Within DFT-r2SCAN, tetragonal CaWO4 (calcium tungstate) (space group I41/amd, #141) is found to have an elastic constant C33 of 154.3 GPa, an elastic constant C44 of 24.33 GPa, a Poisson's ratio (Hill average) of 0.337, a longitudinal speed of sound in a polycrystal of 4.759 km/s, a transverse speed of sound in a polycrystal of 2.357 km/s and an elastic Debye temperature of 319.2 K. As measured, CaWO4 (tetragonal, I41/a) has a Poisson's ratio of 0.293 (295 K, Hill average of measured adiabatic single-crystal elastic constants), a longitudinal speed of sound of 4.697 km/s (293 K, Hill average of measured adiabatic single-crystal elastic constants), a transverse speed of sound of 2.465 km/s (295 K, Hill average of measured adiabatic single-crystal elastic constants) and a Debye temperature of 348.1 K (295 K, from elastic constants, Hill average of single-crystal elastic constants).

hexagonal close-packed sodium was studied in DFT-PBEsol, where its elastic constant C33 equals 15.97 GPa and its elastic constant C44 equals 2.26 GPa.

rutile germanium dioxide was studied in DFT-PBE, where its elastic constant C33 equals 495.7 GPa, its elastic constant C44 equals 130.1 GPa, its Poisson's ratio (Hill average) equals 0.248, its longitudinal speed of sound in a polycrystal equals 7.838 km/s, its transverse speed of sound in a polycrystal equals 4.536 km/s and its elastic Debye temperature equals 701.6 K. When it is measured, the C33 is 599.4 GPa (single crystal, ultrasonics), the C44 is 161.5 GPa (rutile structure, 298 K), the Poisson's ratio is 0.26 (tetragonal, isotropic average), the longitudinal speed of sound is 8.56 km/s (rutile, 293 K, Hill average of single-crystal elastic constants, ultrasonic pulse), the transverse speed of sound is 4.9 km/s (rutile, 298 K) and the Debye temperature is 870 K (tetragonal).

α-AlF3 (space group R-3c) was studied in DFT-PBEsol, where its elastic constant C33 equals 165.7 GPa, its elastic constant C44 equals 73.25 GPa, its Poisson's ratio (Hill average) equals -0.018, its longitudinal speed of sound in a polycrystal equals 6.163 km/s, its transverse speed of sound in a polycrystal equals 4.395 km/s and its elastic Debye temperature equals 635.7 K.

trigonal AlIn2P3 (space group P3m1, #156) was studied in DFT-PBEsol, where its elastic constant C33 equals 138.0 GPa, its elastic constant C44 equals 31.23 GPa, its Poisson's ratio (Hill average) equals 0.288, its Vickers hardness (empirical estimate) equals 5.399 GPa, its longitudinal speed of sound in a polycrystal equals 5.419 km/s and its transverse speed of sound in a polycrystal equals 2.957 km/s.

Within DFT-PBE, rutile hafnium oxide is found to have an elastic constant C33 of 466.5 GPa and an elastic constant C44 of 104.2 GPa.

Within DFT-r2SCAN, GeSi7 (space group P-4m2) is found to have an elastic constant C33 of 163.0 GPa, an elastic constant C44 of 80.91 GPa, a Poisson's ratio (Hill average) of 0.210, a Vickers hardness (empirical estimate) of 10.24 GPa, a longitudinal speed of sound in a polycrystal of 8.210 km/s and a transverse speed of sound in a polycrystal of 4.976 km/s.

hexagonal zinc telluride (space group P63mc, #186) was studied in PBE+D3, where its elastic constant C33 equals 97.90 GPa and its elastic constant C44 equals 18.90 GPa.

trigonal TiO2 (titanium dioxide) (space group P3221, #154) was studied in DFT-PBE, where its elastic constant C33 equals 99.60 GPa, its elastic constant C44 equals 10.10 GPa, its Poisson's ratio (Hill average) equals 0.408, its longitudinal speed of sound in a polycrystal equals 6.485 km/s, its transverse speed of sound in a polycrystal equals 2.558 km/s and its elastic Debye temperature equals 317.1 K. Experiment gives TiO2 (P42/mnm) a Poisson's ratio of 0.28 (296 K, purity 99.6%, sample density 4.01 g/cm3). Experiment gives TiO2 (phase not stated) a Debye temperature of 760 K (limit as T approaches 0 K). Experiment gives TiO2 (rutile, P42/mnm) a longitudinal speed of sound of 9.2 km/s (polycrystal) and a transverse speed of sound of 5.04 km/s (isotropic polycrystalline average).

Within DFT (LDA), trigonal CdCu3S4 (space group P3m1, #156) is found to have an elastic constant C33 of 158.0 GPa and an elastic constant C44 of 11.55 GPa.

trigonal As2B3N2Sb (space group P3m1, #156) was studied in GFN1-xTB (tight binding), where its elastic constant C33 equals 223.1 GPa, its elastic constant C44 equals 12.33 GPa and its Poisson's ratio (Hill average) equals 0.376.

Within DFT-PBEsol, rhombohedral AlGaSb2 (space group R3m, #160) is found to have an elastic constant C33 of 103.9 GPa, an elastic constant C44 of 26.55 GPa, a Poisson's ratio (Hill average) of 0.261, a Vickers hardness (empirical estimate) of 4.535 GPa, a longitudinal speed of sound in a polycrystal of 4.354 km/s and a transverse speed of sound in a polycrystal of 2.478 km/s. In experiments on Al0.5Ga0.5Sb (alloy, F-43m), the Knoop hardness is 335 kgf/mm² (polycrystal).